{"formula": "B1 In1 Sb2", "sg": "No. 160", "xc": "GGA-PBEsol", "remark": "without LO-TO splitting", "maximum zone-center phonon frequency (no LO-TO splitting) [1/cm]": 514}
{"formula": "Ni2LiAg3H4", "sg": "Amm2", "xc": "r²SCAN", "electronic density of states near the Fermi level (within about 0.2 eV) [states/eV per atom]": 0.220}
{"formula": "Al1 N2 Ni6 Tl1", "sg": "No. 123", "case": "(001) in-plane biaxial strain of +0.75%", "xc": "GGA-PBEsol", "unit cell dimension a [angstrom]": 3.811, "length of lattice vector c [angstrom]": 7.549, "crystallographic density D_x [g cm⁻³]": 9.264, "average nearest-neighbour interatomic distance [angstrom]": 2.045, "shortest Al–neighbor distance in the first coordination shell [angstrom]": 2.569, "maximum first-shell Al–neighbour separation r_max [angstrom]": 2.695}
{"formula": "ScYN2", "sg": "C2", "xc": "PET-OMAD-S (machine-learned potential)", "lowest optical-branch frequency at the BZ center (negative for an imaginary mode) [1/cm]": 149.1}
{"formula": "rock-salt AgCl", "sg": "Fm-3m", "case": "at 2 GPa", "xc": "GGA-PBE", "orientationally averaged effective hole mass (harmonic average) [m_0]": 0.665}
{"formula": "Cd4 Se1 Te3", "sg": "No. 215", "case": "+3% biaxial strain in (111), no Poisson relaxation", "xc": "HSE06@PBE", "theoretical band gap E_g [eV]": 1.1}
{"formula": "ScNbO4", "sg": "Pmn21", "xc": "PBE+rVV10L", "theoretical minimum direct energy gap [eV]": 2.662, "experiment": "ScNbO4 (P2/c): optical gap = 4.8 eV (from a fit with excitons, not a Tauc plot, at room temperature, by diffuse reflectance, on a powder)"}
{"formula": "CaZnAsI", "sg": "Pmm2", "xc": "GGA-PBE", "effective mass of electrons [m_0]": 0.22}